Simulation summary

* ZrZn2Si (P4/mmm): PET-OMat-S (machine-learned potential) C44 59.81 GPa, VRH Poisson's ratio 0.260, longitudinal sound velocity v_l (polycrystalline) 5.183 km/s, polycrystalline transverse sound velocity 2.952 km/s, elastic Debye temperature θ_D 386.6 K
* NbPt3 (No. 221): r²SCAN C44 81.65 GPa, VRH Poisson's ratio 0.371, longitudinal sound velocity v_l (polycrystalline) 4.563 km/s, polycrystalline transverse sound velocity 2.068 km/s, elastic Debye temperature θ_D 277.2 K
* B2PN (No. 122): PET-OMAD-S (machine-learned potential) C44 232.7 GPa, VRH Poisson's ratio 0.159, Vickers hardness H_V from an empirical formula 31.00 GPa, longitudinal sound velocity v_l (polycrystalline) 12.49 km/s, polycrystalline transverse sound velocity 7.956 km/s, elastic Debye temperature θ_D 1275 K
* HgMg3S3Se (No. 160): PET-OMAD-S (machine-learned potential) C44 13.37 GPa, VRH Poisson's ratio 0.372, longitudinal sound velocity v_l (polycrystalline) 4.362 km/s, polycrystalline transverse sound velocity 1.971 km/s, elastic Debye temperature θ_D 229.2 K
* ZrTi2Ru3 (P4/mmm): PET-MAD-S 1.6 (machine-learned potential) C44 54.64 GPa, VRH Poisson's ratio 0.277, longitudinal sound velocity v_l (polycrystalline) 5.316 km/s, polycrystalline transverse sound velocity 2.950 km/s, elastic Debye temperature θ_D 391.9 K
* ScPdSi (No. 187): PET-OMAD-S (machine-learned potential) C44 58.92 GPa, VRH Poisson's ratio 0.277, longitudinal sound velocity v_l (polycrystalline) 5.909 km/s, polycrystalline transverse sound velocity 3.281 km/s, elastic Debye temperature θ_D 430.1 K; vs lab value: ScPdSi (orthorhombic TiNiSi type, Pnma): Debye temperature 354 K (calorimetric, heat capacity)
* ZnHfN2 (No. 122): PET-OMat-S (machine-learned potential) C44 62.83 GPa, VRH Poisson's ratio 0.347, longitudinal sound velocity v_l (polycrystalline) 4.926 km/s, polycrystalline transverse sound velocity 2.382 km/s, elastic Debye temperature θ_D 332.7 K
* Sc2PAs (No. 166): PET-OMAD-S (machine-learned potential) C44 74.22 GPa, VRH Poisson's ratio 0.246, longitudinal sound velocity v_l (polycrystalline) 6.161 km/s, polycrystalline transverse sound velocity 3.574 km/s, elastic Debye temperature θ_D 442.8 K
* MgLuPt2Al2 (No. 164): MACE-MPA-0 (machine-learned potential) C44 30.43 GPa, VRH Poisson's ratio 0.323, longitudinal sound velocity v_l (polycrystalline) 3.921 km/s, polycrystalline transverse sound velocity 2.006 km/s, elastic Debye temperature θ_D 256.7 K
* YLaAl2O6 (No. 148): SevenNet-l3i5 (machine-learned potential) C44 39.16 GPa, VRH Poisson's ratio 0.312, longitudinal sound velocity v_l (polycrystalline) 6.763 km/s, polycrystalline transverse sound velocity 3.535 km/s, elastic Debye temperature θ_D 488.2 K
* Ca2AuPd (No. 123): PET-OMAD-S (machine-learned potential) C44 29.37 GPa, VRH Poisson's ratio 0.316, longitudinal sound velocity v_l (polycrystalline) 3.508 km/s, polycrystalline transverse sound velocity 1.819 km/s, elastic Debye temperature θ_D 216.9 K
* Sn5SSe2Te2 (R3m): PET-OMAD-S (machine-learned potential) C44 42.93 GPa, VRH Poisson's ratio 0.304, longitudinal sound velocity v_l (polycrystalline) 3.511 km/s, polycrystalline transverse sound velocity 1.864 km/s, elastic Debye temperature θ_D 205.5 K
* Sc4Ru3In (No. 123): PET-OMat-S (machine-learned potential) C44 51.10 GPa, VRH Poisson's ratio 0.313, longitudinal sound velocity v_l (polycrystalline) 5.138 km/s, polycrystalline transverse sound velocity 2.680 km/s, elastic Debye temperature θ_D 341.3 K
* HfNbGe2 (No. 166): PET-MAD-S 1.6 (machine-learned potential) C44 116.5 GPa, VRH Poisson's ratio 0.326, longitudinal sound velocity v_l (polycrystalline) 4.787 km/s, polycrystalline transverse sound velocity 2.430 km/s, elastic Debye temperature θ_D 305.5 K
* theta-Al2Cu: PET-OMAD-S (machine-learned potential) C44 29.25 GPa, VRH Poisson's ratio 0.344, longitudinal sound velocity v_l (polycrystalline) 5.744 km/s, polycrystalline transverse sound velocity 2.802 km/s, elastic Debye temperature θ_D 384.7 K; vs lab value: Poisson's ratio 0.34, Debye temperature 402 K (single crystal, from elastic constants, pulse-echo-overlap elastic constants at 4.2 K)
* CaYTeSe (R3m): PET-OMat-S (machine-learned potential) C44 43.25 GPa, VRH Poisson's ratio 0.259, longitudinal sound velocity v_l (polycrystalline) 4.288 km/s, polycrystalline transverse sound velocity 2.445 km/s, elastic Debye temperature θ_D 267.3 K
* LiYPtPb (No. 216): GGA-PBEsol C44 64.93 GPa, VRH Poisson's ratio 0.287, longitudinal sound velocity v_l (polycrystalline) 3.809 km/s, polycrystalline transverse sound velocity 2.083 km/s, elastic Debye temperature θ_D 258.7 K
* SrSc2In3 (No. 123): PET-MAD-S 1.6 (machine-learned potential) C44 38.65 GPa, VRH Poisson's ratio 0.363
* Ag2CdZrO4 (No. 82): MACE-MPA-0 (machine-learned potential) C44 3.69 GPa, VRH Poisson's ratio 0.476, longitudinal sound velocity v_l (polycrystalline) 3.451 km/s, polycrystalline transverse sound velocity 0.738 km/s, elastic Debye temperature θ_D 97.10 K
* LaTiSi3 (No. 194): GGA-PBEsol C44 75.89 GPa, VRH Poisson's ratio 0.209, longitudinal sound velocity v_l (polycrystalline) 6.666 km/s, polycrystalline transverse sound velocity 4.045 km/s, elastic Debye temperature θ_D 501.7 K
* MgTiIrIn (No. 216): GGA-PBEsol C44 80.42 GPa, VRH Poisson's ratio 0.366, longitudinal sound velocity v_l (polycrystalline) 4.619 km/s, polycrystalline transverse sound velocity 2.123 km/s, elastic Debye temperature θ_D 280.8 K
* Cs2SrSnTe4 (No. 121): PET-MAD-S 1.6 (machine-learned potential) C44 4.10 GPa, VRH Poisson's ratio 0.328, longitudinal sound velocity v_l (polycrystalline) 2.180 km/s, polycrystalline transverse sound velocity 1.104 km/s, elastic Debye temperature θ_D 105.1 K
* CoAuSn (I4/mmm): MACE-MPA-0 (machine-learned potential) C44 13.41 GPa, VRH Poisson's ratio 0.394
* RbYO2 (No. 194): PET-OMat-S (machine-learned potential) C44 25.67 GPa, VRH Poisson's ratio 0.260, longitudinal sound velocity v_l (polycrystalline) 5.265 km/s, polycrystalline transverse sound velocity 2.999 km/s, elastic Debye temperature θ_D 382.8 K